Simulation summary

## LaSc2YO6 (R32)
GGA-PBE results
volume: 13 A^3/atom

## L11 PtPd, at 3 GPa
GGA-PBEsol results
volume: 15 A^3/atom

## anti-K2NiF4-type Ca4Sb2O, -3% biaxial strain in the (001) plane
GGA-PBEsol results
volume: 24 A^3/atom
experimental value: unstrained Ca4Sb2O (I4/mmm): volume 25.53 Å³/atom (diffraction)

## TiSiC2 (P3m1)
GGA-PBEsol results
volume: 11 A^3/atom

## AgInTe2 (P4/mmm)
GGA-PBEsol results
volume: 26 A^3/atom
experimental value: AgInTe2 (I-42d): volume 33.02 Å³/atom (diffraction)

## zinc-blende ZnSe (F-43m), -1% biaxial strain in the (111) plane
GGA-PBE results
volume: 23 A^3/atom
experimental value: unstrained ZnSe (F-43m): volume 22.55 Å³/atom (diffraction)

## ZrSi3C4 (P3m1)
GGA-PBE results
volume: 12 A^3/atom

## Cs2PbF6 (Fm-3m), at 1 GPa
PET-OMAD-S (machine-learned potential) results
volume: 21 A^3/atom

## Si2CGe (Pmm2)
PET-OMAD-S (machine-learned potential) results
volume: 15 A^3/atom

## Zn2InAs (P63/mmc), at 2 GPa
PET-MAD-S 1.6 (machine-learned potential) results
volume: 20 A^3/atom

## BaPbZr2O6 (P4/mmm)
r²SCAN results
volume: 15 A^3/atom

## In2Ga2AlN5 (Imm2), +1% biaxial strain in the (001) plane
MACE-MPA-0 (machine-learned potential) results
volume: 13 A^3/atom